According to DFT (r2SCAN), A15 Nb$_3$Sb has a cell volume per atom of 18.4 Å³ per atom. Measurements on Nb3Sb (Pm-3n) find a volume of 18.19 Å³/atom (diffraction).
According to r2SCAN+SOC, AuCu$_3$Hg$_4$ (P4/mmm) has a cell volume per atom of 16.9 Å³ per atom.
According to PET-OMat-S+D3(BJ) (machine-learned potential), Ti2Si5C7 (R3m) has a cell volume per atom of 11.0 Å³ per atom.
According to optB88-vdW, Pb$_3$Sb$_2$S$_4$Te$_2$ (R$\bar{3}$m) has a cell volume per atom of 28.5 Å³ per atom.
According to DFT (r2SCAN), In4BAs4Sb (R3m) has a cell volume per atom of 26.5 Å³ per atom.
According to DFT (LDA), Ti$_5$Al$_2$ (C2/m) (at 12 gigapascals) has a cell volume per atom of 14.5 Å³ per atom.
At the DFT (r2SCAN) level, Hf$_2$MoIn (P4/mmm) shows a cell volume per atom of 20.0 Å³ per atom.
According to hybrid DFT (HSE06), AuGeSb (P2$_1$3) has a cell volume per atom of 22.0 Å³ per atom.
At the DFT-PBEsol level, PdAlO$_2$ (P6$_3$/mmc) shows a cell volume per atom of 10.3 Å³ per atom.
According to BEEF-vdW, LaPdZnGe$_2$ (I$\bar{4}$m2) (+1% biaxial strain parallel to (110)) has a cell volume per atom of 20.3 Å³ per atom.
According to DFT (r2SCAN), Pb$_6$CdSTe$_6$ (R3m) has a cell volume per atom of 32.6 Å³ per atom.
At the DFT (LDA) level, CsKAsF$_6$ (P3m1) (remark: doubtful: it relaxed to a cell whose proportions differ from the given one's by over 8%) shows a cell volume per atom of 15.5 Å³ per atom.
According to PET-OMat-S (machine-learned potential), CdZnTe2 (Pmm2) (+2% biaxial strain in the (001) plane) has a cell volume per atom of 33.3 Å³ per atom.
According to DFT (r2SCAN), Zr2Mo (P-3m1) has a cell volume per atom of 20.0 Å³ per atom.
According to r2SCAN-L, Mg$_2$BeS$_3$ (Cc) has a cell volume per atom of 19.3 Å³ per atom.
According to MACE-MPA-0 (machine-learned potential), Zn2SnO4 (I41/amd) (at 9 GPa) has a cell volume per atom of 10.5 Å³ per atom.